Calculated properties

We ran LDA on LiAg3ZrSe4 (lithium silver zirconium selenide) in #215 (remark: doubtful: it includes the strain energy of another functional's geometry) and found that its formation energy is -0.63 eV/atom.
When the (0 0 1) surface of AuCu2 intermetallic in #141 (23.0 Å slab) is calculated with HISS (remark: doubtful: it includes the strain energy of another functional's geometry), the surface energy is 1.16 J/m2.
We ran HSE06 on the (001) surface of pyrite-type GeN2 in Pa-3 (11.7 Å film) and found that its calculated band gap is 2.43 eV.
When a neutral In-on-S antisite (4-fold site) in Co4InS8 in F-43m (26-atom cell) is calculated with PBEsol, the density of states within about 0.4 eV of the Fermi level is 0.473 states/eV per atom.
We ran LDA on Fe2Co3Si3 (iron cobalt silicide) in #38 and found that its density of states within about 0.4 eV of the Fermi level is 0.933 states/eV per atom, its spin polarisation near the Fermi level is -21.16 %, its highest zone-centre vibration of the computed cell is 473.9 cm⁻¹, its largest spin moment on one atom is 0.883 μB, its magnetocrystalline anisotropy (positive for an easy axis) is 0.013 meV/atom and its magnetocrystalline anisotropy per volume (positive for an easy axis) is 0.210 MJ/m³.
When the (1 0 0) surface of K2TlPO4 in #44 (14.2 Å slab) is calculated with HSE06, the electron affinity is 2.32 eV.
When the (10-11) surface of WN2 (tungsten nitride) in #181 (7.9 Å slab) is calculated with HSE06, the ionization potential is 6.09 eV.
We ran r2SCAN+rVV10 on HgCr2Se4 (mercury chromium selenide) in #141 and found that its density of states within about 0.4 eV of the Fermi level is 0.095 states/eV per atom, its spin polarisation near the Fermi level is 60.07 % and its largest spin moment on one atom is 3.072 μB. When HgCr2Se4 (Fd-3m) is measured, the ordered moment is 3 μB (for Cr, 2 K, saturation magnetization per Cr ion).